[hybrid DFT (HSE06)] Sr5P9 (Fdd2): calculated electronic band gap = 0.0 eV
[hybrid DFT (HSE06)] AgMg2Nb2O8 (P-1): calculated electronic band gap = 2.1 eV
[hybrid DFT (HSE06)] Ag2BiO3 (Pnna): calculated electronic band gap = 0.0 eV; vs experiment: Ag2BiO3 (orthorhombic Pnn2): band gap 1.25 eV (ceramic, spectroscopic ellipsometry)
[hybrid DFT (HSE06)] Ba2DyUO6 (I4/m) (remark: 4f levels left out): calculated electronic band gap = 4.0 eV
[hybrid DFT (HSE06)] Sr2Cu2SbP (P-6m2): calculated electronic band gap = 0.2 eV
[hybrid DFT (HSE06)] cesium sodium yttrium chloride (Fm-3m): calculated electronic band gap = 6.5 eV
[hybrid DFT (HSE06)] CoCr2Te4 (C2/m): calculated electronic band gap = 0.0 eV
[hybrid DFT (HSE06)] KYZnCl6 (P-31c): calculated electronic band gap = 6.0 eV